Calculated properties

Ta2Nb3 (I4/mmm, #139) by LDA => mean atomic volume 17 Å^3/atom
Cd2WMoN4 (P-6m2, #187) by HSE => N(E) within ~0.2 eV of EF 0.065 states/eV per atom
La2Ag3Al4Ge (P-4m2, #115) by PET-OMat-S (machine-learned potential) => mean atomic volume 21 Å^3/atom
Pt3GeS4 (Pmm2, #25), same cell size and shape as Ni3GeS4 by r²SCAN => N(E) within ~0.2 eV of EF 0.428 states/eV per atom
Pt2NiAl3 (Ibam, #72) by SevenNet-l3i5 (machine-learned potential) => heat of formation -0.6 eV/atom
La4Ni6Au2SiGe7 (I-42m), +2% biaxial strain in the (001) plane by PET-OMAD-S (machine-learned potential) => mean atomic volume 18 Å^3/atom
C8H10 (Pbca, #61), biaxially strained by -3% in the (100) plane by HSE06+D3 => calculated energy band gap 7.0 eV
Y2V2O7 (Fd-3m), at 4.5 GPa by GGA-PBEsol => total magnetic moment per atom 0.2 μ_B/atom
SrMnZnAs (P4/nmm, #129), same cell size and shape as SrMnZnP by r²SCAN => total magnetic moment per atom 0.5 μ_B/atom
MnFeZrGe2 (I-4m2, #119), under an applied pressure of 3 GPa by GGA-PBEsol => unit-cell parameter a 3.726 angstrom, lattice parameter c 10.50 angstrom, theoretical density 7.911 g/cm3, average nearest-neighbor distance ⟨dNN⟩ 2.454 angstrom, min. Mn–1NN distance 2.343 angstrom, longest center-to-vertex distance in the Mn coordination polyhedron 2.635 angstrom
GeS2 (P42/nmc), +1% uniaxial strain along [001] by r2SCAN+D3(BJ) => mean atomic volume 22 Å^3/atom; vs observed: unstrained GeS2 (I-42d): volume 22.88 Å³/atom (diffraction)
andalusite (Al2SiO5) by r²SCAN => directionally averaged hole effective mass (harmonic mean) 3.191 m₀
ScAg5As (P4/mmm), +1% biaxial strain in the (001) plane by SCAN+rVV10 => N(E) within ~0.2 eV of EF 0.478 states/eV per atom
In3Al2As5 (R3m, #160) by r2SCAN-L => calculated energy band gap 0.6 eV
NiAlGe (F-43m, #216) by r²SCAN => unit-cell parameter a 5.587 angstrom, theoretical density 6.028 g/cm3, average nearest-neighbor distance ⟨dNN⟩ 2.419 angstrom
Ca4AsS2Cl (I4/mmm, #139) by r²SCAN => heat of formation -2.2 eV/atom
SrPtBr6 (R-3, #148) by HSE => mean atomic volume 31 Å^3/atom
CH3N3O2Se (P-1, #2) by rVV10 (remark: doubtful) => directionally averaged hole effective mass (harmonic mean) 3.712 m₀
Zr3Ru3Si2Ge (P-6, #174) by PET-OMAD-S (machine-learned potential) => mean atomic volume 16 Å^3/atom
Mn2Fe3Pt2Co (Pmm2, #25) by SevenNet-l3i5 (machine-learned potential) (remark: without LO-TO splitting) => ω_max(Γ) 354 cm-1
CV2 (P-3m1, #164) by AM05 => N(E) within ~0.2 eV of EF 0.527 states/eV per atom, average Fermi velocity 2.164 10⁵ m/s
In4Al3P5As2 (R3m, #160), +3% [11-20] uniaxial strain, lateral dimensions fixed by GGA-PBEsol => calculated direct band gap 0.628 eV
Ag2HgPbS2Te2 (C2, #5), uniaxially strained by -1% along [010] by MACE-MPA-0 (machine-learned potential) => mean atomic volume 31 Å^3/atom
36H-SiC (P3m1, #156), biaxially strained by +0.5% in the (0001) plane by HISS => calculated energy band gap 3.2 eV; vs observed: unstrained SiC (α, P63mc): band gap 3.03 eV